First-principles data

crystal  space group  system  functional  remark  result  lab value
YFeO3  R-3  -  MACE-MPA-0 (machine-learned potential)  without LO-TO splitting  maximum zone-center phonon frequency (no LO-TO splitting) 582 cm-1  -
CsCl-type CoFe  -  -  GGA-PBE  -  volume 11.5 Å3/atom  volume 11.66 Å³/atom (diffraction)
spinel CdCr₂S₄  -  FM  rSCAN  -  net spin moment 0.86 μB/atom  CdCr2S4 (Fd-3m): saturation moment per atom 0.8286 μB (single crystal, 4.5 K, SQUID magnetometry at 1 T)
zinc-blende AlAs  -  uniaxial strain ε = +2.4% along [001]  LDA  -  lowest zone-center optical phonon frequency (negative if imaginary) 355.0 cm-1; one-third of the trace of the high-frequency dielectric tensor 9.625; directionally averaged long-wavelength refractive index 3.103  unstrained AlAs (zincblende, F-43m): electronic permittivity 8.16, refractive index 3.178 (at 573 nm)
rhombohedral In₂PSb  R3m, no. 160  -  r²SCAN+D3(BJ)  -  density of electronic states g(E) within roughly 0.2 eV on either side of the Fermi level 0.023 states/eV per atom  -
wurtzite AlN  -  -  HSEsol  -  calculated smallest valence-to-conduction band gap at the same k-point 5.809 eV  band gap 6.2 eV (wurtzite, 298 K)
rhombohedral PbGe₂C  R3m, no. 160  -  MACE-MPA-0 (machine-learned potential)  without LO-TO splitting  maximum zone-center phonon frequency (no LO-TO splitting) 482 cm-1  -
delta′-NbN  P63/mmc  -  GGA-PBEsol  -  lowest zone-center optical phonon frequency (negative if imaginary) 178.3 cm-1  -